r2SCAN gives Nb₂IrCuO₈ (space group Imm2, No. 44) a V/N of 11.1 Å3/atom. r2SCAN gives KP₂O₅F (space group P1, No. 1) a ρ_calc of 2.11 g cm⁻³, an energy above the convex hull of competing phases of 2 meV atom⁻¹ and an atomization energy per atom of 4.93 eV/atom. PBE predicts that MoDyB₃ (space group P2₁/m, No. 11) has a formation enthalpy of -0.62 eV/atom. r2SCAN+rVV10 gives MnLiNaSe₂ (space group P3m1, No. 156) a formation enthalpy of -1.21 eV/atom. r2SCAN+rVV10 gives BiPbTe₂Br (space group Pnma, No. 62) a ρ_calc of 7.36 g cm⁻³, an energy above the convex hull of competing phases of 29 meV atom⁻¹ and an atomization energy per atom of 2.95 eV/atom. In experiments on HfLaO2N (Pnma), the band gap is 3.35 eV. HSE06 predicts that HfLaO₂N (space group Ima2, No. 46) has a calculated band gap Eg of 3.54 eV. In the lab, SbSBr (SbSI type, Pnma) shows a band gap of 2.22 eV. HSE06 gives SbSBr (space group R3̄m, No. 166) a calculated min. direct gap of 1.46 eV. HSE06 predicts that Ag₂SrSiS₄ (space group I4̄2m, No. 121) has a formation enthalpy of -0.99 eV/atom. r2SCAN predicts that BaCuGa3N4 (space group Cm) has a net magnetization of 0.00 μ_B/atom. r2SCAN+rVV10 gives LuRbO₂ (space group R3̄m, No. 166) a bulk modulus of 98 GPa. Experiment gives V2MgO4 (spinel, Fd-3m) a density of 4.246 g/cm³ (X-ray density). r2SCAN+U predicts that V₂MgO₄ (space group I4̄, No. 82) has a ρ_calc of 3.23 g cm⁻³ and an energy above the convex hull of competing phases of 318 meV atom⁻¹. r2SCAN+rVV10 predicts that RuK₂F₆ (space group P3̄m1, No. 164) has a largest local moment of 1.15 Bohr magnetons and a magnetization of 0.00 T.